Calculated properties

| Compound | Space group | Case | Theory | Remark | V/N [Å³/atom] | expt. |
|---|---|---|---|---|---|---|
| MgZn5O6 | P3m1 | -2% uniaxial strain along [1-100] | DFT-PBEsol | - | 11.7 | - |
| MoCoSi | F-43m, cubic | - | DFT-r2SCAN | - | 14.0 | - |
| calcium iodide | Pnnm, orthorhombic | - | DFT-PBEsol | - | 39.8 | - |
| MnZn4 | Im-3m, cubic | -1% strain applied along the [001] axis | PET-OMat-S (machine-learned potential) | not the ground state | 19.1 | - |
| ordered In0.5Ga0.25Al0.25P0.5As0.5 | Pm, monoclinic | +2.4% biaxial strain parallel to (010) | DFT-PBE | - | 25.8 | - |
| In | Im-3m | - | rSCAN | - | 26.5 | In (I4/mmm): volume 26.14 Å³/atom (diffraction) |
| Al4ZrC4 | P-3m1, trigonal | +1% strain applied along the [1-100] axis | DFT-r2SCAN | - | 11.9 | - |
| LiMgSn | P63/mmc | - | DFT-PBE | - | 22.2 | - |
| V2WNb2C5 | R-3m, rhombohedral | - | DFT-PBEsol | - | 10.0 | - |
| gallium antimonide | I-4m2, tetragonal | -2.25% strain applied along the [110] axis | DFT (LDA) | - | 21.9 | - |
| NaLaZr2O6 | Pmma, orthorhombic | ordered Pmma structure with 67% unlike-atom pairs | DFT-PBE | - | 13.8 | - |
| Co3NiSi4 | R3, rhombohedral | -1.5% strain applied along the [1-100] axis | DFT-PBE | - | 10.9 | - |
| hafnium diselenide | Fm-3m, cubic | - | DFT-PBEsol | - | 22.6 | - |
| GdScIr4 | F-43m | - | DFT-PBEsol | - | 17.1 | - |
| CuInSiO4 | I212121 | at 3 GPa | AM05 | - | 11.4 | - |
| Re3B | Cmcm, orthorhombic | 20 GPa | DFT-PBEsol | - | 11.7 | Re3B (Cmcm) at ambient pressure: volume 12.21 Å³/atom (diffraction) |